First-principles data

Task: estimate the r2SCAN result for BiCuRb2Cs3Sb [R3m].
Answer: cell volume per atom 43.4 Å³ per atom

Q: What does r2SCAN give for Ti4CN3 [Cmmm] (+1.6% uniaxial strain along [010])?
A: The cell volume per atom is 9.8 Å³ per atom.

Task: estimate the PBEsol result for SnHfS2Te2 [Imma] ((001) biaxial strain, ε = +1.2%).
Answer: cell volume per atom 26.9 Å³ per atom

Task: estimate the r2SCAN+rVV10 result for Ge2Ga2Te5 [P-3m1].
Answer: cell volume per atom 26.9 Å³ per atom

Q: What does r2SCAN+D3(BJ) give for orpiment (arsenic trisulfide) (uniaxially strained by -2.4% along [001])?
A: The cell volume per atom is 23.5 Å³ per atom.
When unstrained As2S3 (P21/c) is measured, the volume is 23.38 Å³/atom (diffraction).

Q: What does HSE06 give for the strontium titanium tin oxide Sr2Ti2SnO8 [C2/m]?
A: The cell volume per atom is 13.9 Å³ per atom.

Task: estimate the HSE06+D3 result for chlorogermane [Cmc21].
Answer: cell volume per atom 17.0 Å³ per atom

Task: estimate the r2SCAN result for rocksalt zirconium monosulfide.
Answer: cell volume per atom 17.8 Å³ per atom
Experiment gives ZrS (P4/nmm) a volume of 19.88 Å³/atom (diffraction).

Q: What does PET-OMat-S (machine-learned potential) give for the indium gallium arsenide In4GaAs5 [I-4]?
A: The cell volume per atom is 28.4 Å³ per atom.

Task: estimate the PBEsol result for TiHfYKO6 [F-43m] (under 4 GPa pressure).
Answer: cell volume per atom 12.2 Å³ per atom

Task: estimate the LDA result for the calcium niobium oxide Ca2NbO4 [I4/mmm].
Answer: cell volume per atom 13.0 Å³ per atom

Task: estimate the r2SCAN result for Zr3Pd2NiAl3 [P-62m].
Answer: cell volume per atom 17.1 Å³ per atom

Q: What does r2SCAN give for MgTiTe2 [P63/mmc]?
A: The cell volume per atom is 23.9 Å³ per atom.

Q: What does MACE-MPA-0 (machine-learned potential) give for Al3In2PAs4 [Imm2]?
A: The cell volume per atom is 25.1 Å³ per atom.

Task: estimate the PBEsol result for the vanadium tungsten arsenide VWAs2 [Pmc21].
Answer: cell volume per atom 15.3 Å³ per atom

Q: What does r2SCAN+D3(BJ) give for IrSeBr [Pmmn]?
A: The cell volume per atom is 23.3 Å³ per atom.

Task: estimate the AM05 result for Co3Ni [R-3m] (+3% biaxial strain in the (0001) plane).
Answer: cell volume per atom 10.8 Å³ per atom

Task: estimate the MACE-MPA-0 (machine-learned potential) result for molybdenum disilicide [P4/mmm].
Answer: cell volume per atom 15.8 Å³ per atom
Experimentally, MoSi2 (I4/mmm) has a volume of 13.42 Å³/atom (diffraction).

Q: What does r2SCAN+D3(BJ) give for ZrPtS4 [P2/m] (+1% biaxial strain in the (100) plane)?
A: The cell volume per atom is 20.8 Å³ per atom.

Q: What does HSE06 give for LiBSe2 [I-42d]?
A: The cell volume per atom is 17.6 Å³ per atom.

Task: estimate the PBEsol result for the zirconium tantalum niobium nitride Zr2Ta3NbN2 [P4mm].
Answer: cell volume per atom 15.1 Å³ per atom

Q: What does SOGGA give for Z-phase CrNbN?
A: The cell volume per atom is 10.8 Å³ per atom.
As measured, it has a volume of 11.36 Å³/atom (diffraction).

Q: What does PBEsol give for the Ba-Li-Bi compound BaLi4Bi2 [R-3m]?
A: The cell volume per atom is 25.5 Å³ per atom.

Q: What does vdW-DF2 give for SnZn2Cu4GeSe8 [C2] (under 0.5 GPa pressure)?
A: The cell volume per atom is 25.4 Å³ per atom.

Task: estimate the HSE06 result for Al6Rh2NiCo2Ru [Pmm2].
Answer: cell volume per atom 12.3 Å³ per atom

Task: estimate the r2SCAN result for PbGe3C2 [P3m1].
Answer: cell volume per atom 17.9 Å³ per atom

Task: estimate the HSE06 result for Au3Ni4In2 [C2/m].
Answer: cell volume per atom 14.8 Å³ per atom

Task: estimate the PBEsol result for the Sr-Mg compound SrMg5 [P6/mmm].
Answer: cell volume per atom 27.3 Å³ per atom

Q: What does PBEsol give for silicon carbide [P-4m2] ((001) biaxial strain, ε = -0.5%)?
A: The cell volume per atom is 10.4 Å³ per atom.
As measured, unstrained SiC (R3m) has a volume of 10.33 Å³/atom (diffraction).

Q: What does SCAN+rVV10 give for the Mg-Sc-Ir compound MgScIr4 [F-43m]?
A: The cell volume per atom is 15.7 Å³ per atom.

Task: estimate the PET-OMAD-S+D3(BJ) (machine-learned potential) result for C10H14O4Pt [P-1] (under 4 GPa pressure).
Answer: cell volume per atom 7.4 Å³ per atom
Experiment gives C10H14O4Pt (P-1) at ambient pressure a volume of 9.54 Å³/atom (200 K, diffraction).

Task: estimate the LDA result for the Ga-Al-Bi compound GaAl2Bi3 [P3m1].
Answer: cell volume per atom 30.9 Å³ per atom